Calculated properties

Q: What does r²SCAN give for B1 Be1 Fe1 [Pnma, orthorhombic]?
A: The maximum atomic magnetic moment μ_max is 1.37 μB, the magnetisation μ0M is 0.00 T, the unsigned degree of spin polarisation at EF is 0.0 % and the energy of the lowest non-ferromagnetic order relative to the ferromagnetic state is -53 meV per magnetic atom.

Task: estimate the optB86b-vdW result for LaTe2S [Cmcm].
Answer: V/N 28.5 Å3/atom

Task: estimate the r²SCAN result for BeGeV2O8 [P-4].
Answer: net magnetic moment μ 0.00 Bohr magnetons per atom

Q: What does r²SCAN give for Bi2 Sr1 Tl1 [P4/mmm, tetragonal]?
A: The ΔEf is -0.52 eV/atom.

Task: estimate the r2SCAN+U result for Ba1 Ca1 O5 Ti2 [P4/mmm, tetragonal] (remark: the magnetic order is undecided).
Answer: net magnetic moment μ 0.00 Bohr magnetons per atom

Q: What does r²SCAN give for Cu1 La2 O6 Tl1 [P2_1/c, monoclinic]?
A: The computed minimum direct band gap is 0.49 eV.

Task: estimate the GGA-PBE result for B3 H11 Li2 [P1, triclinic].
Answer: V/N 10.8 Å3/atom

Q: What does optB86b-vdW give for Ba1 Sb2 Zn1 [I4/mmm, tetragonal]?
A: The mass density is 6.26 g cm⁻³, the energy above the convex hull of competing phases is 7 meV per atom and the DOS at EF is 0.14 per eV per atom.
In the lab, it shows a density of 6.12 g/cm³ (SrZnBi2 type, single crystal, X-ray density, X-ray diffraction).

Task: estimate the PBEsol+DMFT at 600 K with a fixed double counting, paramagnetic result for Cs1 Ni2 Te2 [I4/mmm, tetragonal] (double counting: fixed, kelvin: 600).
Answer: gap in the paramagnetic DMFT spectral function 0.0 eV, effective mass enhancement from dynamical mean-field theory 1.7, γ per formula unit (DMFT) 27.3 mJ/(mol K²), maximum persistent local magnetic moment along one axis in the paramagnetic state (DMFT) 0.2 μB and maximum DMFT instantaneous local moment √⟨m_z²⟩ 1.02 μB

Task: estimate the r²SCAN result for Mn1 O4 Rb2 V1 [I-4, tetragonal].
Answer: V/N 17.0 Å3/atom

Task: estimate the r²SCAN result for Al1 Pd1 S2 [P2_1/m, monoclinic].
Answer: mass density 4.41 g cm⁻³, energy above the convex hull of competing phases 178 meV per atom, E_coh 4.14 eV/atom and DOS at EF 0.31 per eV per atom

Q: What does GGA-PBEsol give for Li3Zn2VN4 [C2]?
A: The mass density is 4.31 g cm⁻³.

Task: estimate the r2SCAN+rVV10 result for plumboselite (Pb3O2(SeO3)) [Cmc21].
Answer: energy above the convex hull of competing phases -19 meV per atom

Task: estimate the r²SCAN result for Cd1 Mn3 S4 [I-42m, tetragonal].
Answer: V/N 22.3 Å3/atom

Q: What does QSGW with the vertex give for CsRbCl2 [R-3m]?
A: The fundamental gap from vertex-corrected quasiparticle self-consistent GW is 8.66 eV and the minimum direct band gap from QSGW with vertex corrections is 8.66 eV.

Task: estimate the r2SCAN+rVV10 result for AlGeSe [R-3m].
Answer: mass density 4.08 g cm⁻³, energy above the convex hull of competing phases 12 meV per atom and E_coh 4.08 eV/atom

Q: What does GGA-PBEsol give for Gd2 Ge2 In1 [P4/mbm, tetragonal]?
A: The ΔE(f → empty bands) in the Hubbard-I limit is 8.1 eV.

Task: estimate the r2SCAN+rVV10 result for I1 N1 U1 [P4/nmm, tetragonal].
Answer: V/N 24.0 Å3/atom
Experiment gives I1 N1 U1 (P4/nmm) a volume of 24.43 Å³/atom (diffraction).

Task: estimate the r2SCAN+rVV10 result for Br1 Cl6 Ga2 Li1 [Cc, monoclinic].
Answer: mass density 2.80 g cm⁻³, energy above the convex hull of competing phases 4 meV per atom and E_coh 3.18 eV/atom

Task: estimate the r²SCAN result for Sc2NiAs2 [P63mc].
Answer: net magnetic moment μ 0.00 Bohr magnetons per atom

Q: What does PBE0 give for Cr1 Fe2 Li1 O4 [C2, monoclinic]?
A: The net magnetic moment μ is 0.00 Bohr magnetons per atom.

Q: What does GGA-PBEsol give for Ge1 K1 P1 Rh2 [Pnma, orthorhombic]?
A: The constant-volume pressure rise per kelvin at 300 K from DFT-PBEsol is 1.82 MPa/K.

Q: What does GGA-PBE give for Ta5OsSi2 [I4/mcm]?
A: The mass density is 14.45 g cm⁻³, the energy above the convex hull of competing phases is 107 meV per atom, the E_coh is 7.69 eV/atom and the DOS at EF is 0.66 per eV per atom.

Q: What does r2SCAN+U give for Fe1 H1 O3 P1 [C2/m, monoclinic]?
A: The net magnetic moment μ is 0.00 Bohr magnetons per atom.

Task: estimate the r2SCANh result for delafossite CuFeO2 [R-3m].
Answer: computed bandgap 1.57 eV
Experimentally, it has a band gap of 1.5 eV (p-type).

Q: What does r²SCAN give for UFeSi2 [P21/m] (no spin)?
A: The mass density is 9.40 g cm⁻³, the E_coh is 5.18 eV/atom and the DOS at EF is 1.003 per eV per atom.

Task: estimate the r2SCAN+U result for Fe1 O8 Re2 [P2_1, monoclinic] (remark: the magnetic order is undecided).
Answer: net magnetic moment μ 0.00 Bohr magnetons per atom

Q: What does r²SCAN give for Ga5 Pd1 U1 [P4/mmm, tetragonal]?
A: The ΔEf is -0.46 eV/atom.

Q: What does r2SCAN+rVV10 give for PrB3O6 [C2/c]?
A: The ΔEf is -2.99 eV/atom.

Q: What does r²SCAN give for Ac1 Ca2 P2 [I4/mmm, tetragonal]?
A: The mass density is 4.40 g cm⁻³, the energy above the convex hull of competing phases is 50 meV per atom, the E_coh is 4.22 eV/atom and the DOS at EF is 0.22 per eV per atom.

Q: What does DD-r2SCANH with spin-orbit coupling give for Lu2 O6 Sr1 Zr1 [R3, rhombohedral]?
A: The Eg^dir − Eg (DD-r2SCANH) is 0.00 eV.

Q: What does HSEsol give for Au3 Cs1 Te2 [P-3m1, trigonal]?
A: The computed bandgap is 2.48 eV.